Simulation summary

Fe₇Al₂Ga₂ [#187]
functional: MACE-MPA-0 (machine-learned potential)
shear modulus (Hill average): 49.60 GPa
Young's modulus (Hill average): 132.3 GPa
elastic constant C11: 235.6 GPa
elastic constant C12: 140.7 GPa
elastic constant C13: 48.24 GPa
elastic constant C33: 253.6 GPa

IrRu₇Ge₂Si₆ [#6]
functional: PET-OMat-S (machine-learned potential)
shear modulus (Hill average): 99.33 GPa
Young's modulus (Hill average): 257.0 GPa

SnSi₇ [#6]
functional: PET-OMat-S (machine-learned potential)
shear modulus (Hill average): 49.97 GPa
Young's modulus (Hill average): 123.2 GPa

In₇N₂P₃As₂ [#44]
functional: PET-OMat-S (machine-learned potential)
shear modulus (Hill average): 31.40 GPa
Young's modulus (Hill average): 81.17 GPa
Poisson's ratio (Hill average): 0.293
Vickers hardness (empirical estimate): 4.741 GPa
longitudinal speed of sound in a polycrystal: 4.478 km/s
transverse speed of sound in a polycrystal: 2.424 km/s

Sr₂FePtO₆ [#123]
functional: PET-OMat-S (machine-learned potential)
shear modulus (Hill average): 61.72 GPa
Young's modulus (Hill average): 160.8 GPa
elastic constant C11: 204.0 GPa
elastic constant C12: 115.3 GPa
elastic constant C13: 94.17 GPa
elastic constant C33: 209.2 GPa

WMoNi5Ir [Amm2]
functional: PET-OMat-S (machine-learned potential)
shear modulus (Hill average): 96.85 GPa
Young's modulus (Hill average): 256.7 GPa
Poisson's ratio (Hill average): 0.326
longitudinal speed of sound in a polycrystal: 5.411 km/s
transverse speed of sound in a polycrystal: 2.752 km/s
elastic Debye temperature: 396.4 K

Mg7Ta [Fm-3m]
functional: GGA-PBE
shear modulus (Hill average): 29.67 GPa
Young's modulus (Hill average): 74.91 GPa
elastic constant C11: 71.62 GPa
elastic constant C12: 43.05 GPa
elastic constant C44: 48.17 GPa
Poisson's ratio (Hill average): 0.263

PbSe [Fm-3m], at 4 GPa
functional: PET-OMat-S (machine-learned potential)
shear modulus (Hill average): 23.65 GPa
Young's modulus (Hill average): 62.68 GPa
elastic constant C11: 150.8 GPa
elastic constant C12: 14.19 GPa
elastic constant C44: 9.39 GPa
Poisson's ratio (Hill average): 0.325
experiment: PbSe (Fm-3m) at ambient pressure: shear modulus 26.2 GPa (isotropic average of measured elastic constants), C11 123.7 GPa (300 K), C44 15.9 GPa (300 K), Poisson's ratio 0.29 (300 K, from measured sound speeds, ultrasonic pulse-echo); PbSe (cubic, Fm-3m) at ambient pressure: C12 19 GPa; PbSe (rock salt, Fm-3m) at ambient pressure: Young's modulus 65.2 GPa (ultrasonic sound velocity)

zinc-blende SiGe [F-43m]
functional: GGA-PBEsol
shear modulus (Hill average): 56.32 GPa
Young's modulus (Hill average): 137.4 GPa
energy relative to the P-3m1 structure: -2.36 meV/atom
Poisson's ratio (Hill average): 0.220
Vickers hardness (empirical estimate): 8.504 GPa

anti-Ruddlesden–Popper Ca4As2O [I4/mmm]
functional: PET-OMAD-S (machine-learned potential)
shear modulus (Hill average): 42.78 GPa
Young's modulus (Hill average): 103.3 GPa
elastic constant C11: 127.7 GPa
elastic constant C12: 25.64 GPa
elastic constant C13: 28.39 GPa
elastic constant C33: 111.0 GPa

alpha-quartz GeO2 [P3221]
functional: SevenNet-l3i5 (machine-learned potential)
shear modulus (Hill average): 25.93 GPa
Young's modulus (Hill average): 63.62 GPa
elastic constant C11: 59.67 GPa
elastic constant C12: 21.30 GPa
elastic constant C13: 25.14 GPa
elastic constant C33: 96.80 GPa
experiment: C11 68.1 GPa (single crystal, Brillouin scattering), C12 22 GPa (single crystal, Brillouin scattering), C13 32 GPa (single crystal, Brillouin scattering), C33 118.8 GPa (single crystal, Brillouin scattering); GeO2 (amorphous, vitreous): Young's modulus 45 GPa (77 K); GeO2 (rutile structure, P42/mnm): shear modulus 150.8 GPa (298 K, isotropic average)

Sc₂O₂Se [#139]
functional: SevenNet-0 (machine-learned potential)
shear modulus (Hill average): 20.89 GPa
Young's modulus (Hill average): 58.32 GPa
elastic constant C11: 193.7 GPa
elastic constant C12: 61.42 GPa
elastic constant C13: 43.65 GPa
elastic constant C33: 163.0 GPa

Ti2NbWCo8 [Pmm2]
functional: SevenNet-l3i5 (machine-learned potential)
shear modulus (Hill average): 70.12 GPa
Young's modulus (Hill average): 188.9 GPa
Poisson's ratio (Hill average): 0.347
longitudinal speed of sound in a polycrystal: 5.618 km/s
transverse speed of sound in a polycrystal: 2.718 km/s
elastic Debye temperature: 393.9 K

B1 magnesium sulfide
functional: PET-MAD-S 1.6 (machine-learned potential)
shear modulus (Hill average): 55.43 GPa
Young's modulus (Hill average): 135.7 GPa
elastic constant C11: 153.0 GPa
elastic constant C12: 46.22 GPa
elastic constant C44: 56.82 GPa
Poisson's ratio (Hill average): 0.224

gold(I) iodide [#138]
functional: r2SCAN+D3(BJ)
shear modulus (Hill average): 7.03 GPa
Young's modulus (Hill average): 18.38 GPa
elastic constant C11: 26.24 GPa
elastic constant C12: 8.71 GPa
elastic constant C13: 12.17 GPa

Li₂TaSbO₆ [#148]
functional: MACE-MPA-0 (machine-learned potential)
shear modulus (Hill average): 95.69 GPa
Young's modulus (Hill average): 232.7 GPa
elastic constant C11: 255.3 GPa
elastic constant C12: 56.61 GPa
elastic constant C13: 89.43 GPa
elastic constant C33: 247.2 GPa